[r2SCAN0] manganese selenate (MnSeO4) (Cmcm, #63), AFM stacking of FM (001) layers: net magnetization = 0.00 μB per atom
[SevenNet-l3i5 (machine-learned potential)] ScB4As5 (R3m): enthalpy of formation = -0.11 eV per atom
[r2SCAN] Hg3Ni4Si3 (Pm, #6): density of states within about 0.2 eV of the Fermi energy = 0.272 states/eV per atom
[r2SCAN] GeNb3C3Sn (Pmm2, #25): enthalpy of formation = 0.33 eV per atom
[PBEsol] Si8C5Ge3 (Cm, #8), under uniaxial strain of -1.2% in the [001] direction: V/N = 13.5 Å^3/atom
[PET-OMat-S (machine-learned potential)] CdAg (Fd-3m, #227): lowest q = 0 optical phonon frequency ν_opt (minus sign if imaginary) = 89.50 cm^-1
[MACE-MPA-0 (machine-learned potential)] cubic magnesium stannide (remark: without LO-TO splitting): ω_max(Γ) = 199 cm^-1; vs experiment: highest zone-centre phonon 221 cm⁻¹ (antifluorite, ceramic, 300 K, Raman spectroscopy)
[r2SCAN] brownmillerite-type In2Sr2O5: m_e* = 0.32 m0
[PBE] VNbZnCdO7 (P1, #1), -3% biaxial strain parallel to (001): m_e* = 2.02 m0
[WC] MoMnPAs (P3m1, #156) (remark: not the ground state): density of states within about 0.2 eV of the Fermi energy = 0.590 states/eV per atom, mean carrier speed at the Fermi energy = 3.281 10⁵ m/s, DOS spin polarization near E_F = 3.41 %, max. atomic spin moment m_s = 1.809 μ_B
[RPBE] lanthanum tantalate (LaTaO4) (P-4m2, #115): enthalpy of formation = -2.73 eV per atom
[HSE06@PBE] ordered GeS0.25Se0.25Te0.5, isolated sheet, both in-plane lattice constants changed by +2%: computed band gap E_g = 0.98 eV